## Au6CdZrSe6 in R3
PET-MAD-S 1.6 (machine-learned potential) results
G_Hill: 15.01 GPa
VRH Young's modulus: 38.72 GPa
C11: 44.74 GPa
C12: 24.19 GPa
C13: 18.66 GPa
C33: 65.69 GPa

## Zn3Mn in No. 221
optB88-vdW results
remark: doubtful
average volume per atom: 13 Å3/atom

## AlIn2P2As in No. 44
HSE06@PBE results
calculated lowest direct band-gap energy E_dir: 1.938 eV

## Sn3SiO8 in R-3
GGA-PBE results
remark: doubtful
average high-frequency dielectric constant: 5.618
directionally averaged long-wavelength refractive index: 2.370

## GeSi5N8 in Pm, -2.4% biaxial strain in the (001) plane
GGA-PBE results
average volume per atom: 11 Å3/atom

## Sr3CdF8 in No. 12
GGA-PBEsol results
me*: 0.64 m_0

## SiGe3O8 in No. 71, -3% biaxial strain in the (001) plane
GW (G₀W₀@PBE) results
calculated VBM–CBM gap: 5.1 eV

## Mg3ZnSn2O8 in R-3m
GGA-PBEsol results
average volume per atom: 11 Å3/atom

## VAlSe4 in No. 82, -2.4% biaxial strain in the (001) plane
GGA-PBEsol results
average volume per atom: 24 Å3/atom

## GaBP2 in No. 160
PBE+D3 results
C13: 42.88 GPa
C33: 282.4 GPa
C44: 74.68 GPa
ν (Hill average): 0.196
HV (empirical estimate): 12.27 GPa
polycrystalline longitudinal sound velocity: 7.601 km s⁻¹

## Ni3CoSi8 in No. 47, at 10 GPa
GGA-PBEsol results
remark: doubtful
D(E) averaged from about 0.4 eV below to about 0.4 eV above EF: 0.158 states/eV per atom

## InSc3YN5 in No. 8
WC results
calculated VBM–CBM gap: 0.7 eV

## ScGaAl2O6 in R3
GGA-PBE results
me*: 0.47 m_0

## 4H-germanium in No. 194
BLYP results
calculated VBM–CBM gap: 0.0 eV

## Al4Ba in No. 139, at 2 GPa
PET-OMat-S (machine-learned potential) results
remark: without LO-TO splitting
highest optical phonon frequency at Γ: 329 cm^-1

## Zn2Pb3S3Se2 in No. 8
GGA-PBEsol results
E_form: -0.5 eV per atom

## alpha-magnesium dichloride in No. 166, at 2 GPa
BLYP+D3(BJ) results
wavenumber of the lowest-lying optical phonon at the Brillouin zone centre (negative if imaginary): 175.5 cm^-1

## Ca4Sc2Mn2O11 in P4/mmm
GGA-PBE results
remark: not the ground state
total magnetic moment per atom: 0.3 Bohr magnetons per atom

## ScMn4O8 in P63mc
r²SCAN results
largest on-site spin moment: 4.380 μ_B

## PdSe2 in Pa-3, +1.5% biaxial strain in the (110) plane
TPSS results
calculated VBM–CBM gap: 0.0 eV
observed: unstrained PdSe2 (layered pentagonal, Pbca): band gap 0.5 eV (optical transmission and reflection)

## HfSi4C3Ge2 in No. 156
MACE-MPA-0 (machine-learned potential) results
average volume per atom: 14 Å3/atom

## Al4PAs3 in No. 8, on the lattice of Ga4PAs3
LAK results
calculated VBM–CBM gap: 2.3 eV

## LiCaAlAs2 in Pmmm
GGA-PBE results
average volume per atom: 27 Å3/atom

## Ga3PBi2 in Imm2
r2SCAN+D3(BJ)-ATM results
average volume per atom: 27 Å3/atom

## CdZnSeTe in Pmm2, +1% biaxial strain in the (001) plane
rev-vdW-DF2 results
average volume per atom: 30 Å3/atom

## Zr2N2O in No. 9
GGA-PBE results
hole effective mass mh* harmonically averaged over directions: 1.143 m_0

## SnGeSi in No. 25, -1.5% uniaxial strain along [001]
GGA-PBEsol results
average volume per atom: 25 Å3/atom

## NbBiPb2O6 in No. 123, at 6 GPa
LDA results
D(E) averaged from about 0.2 eV below to about 0.2 eV above EF: 0.235 states/eV per atom

## BiInSe2Te, sheet
GGA-PBEsol results
remark: doubtful
ionization energy: 5.7 eV

## sulvanite-type Cu3TaS4 in P-43m
PET-OMat-S (machine-learned potential) results
average volume per atom: 21 Å3/atom

## Bi2Te3 (bismuth(III) telluride), two-dimensional structure
PET-OMat-S (machine-learned potential) results
remark: without LO-TO splitting
highest optical phonon frequency at Γ: 137 cm^-1

## La2FeAlO6 in C2/m
GGA-PBEsol results
calculated VBM–CBM gap: 0.4 eV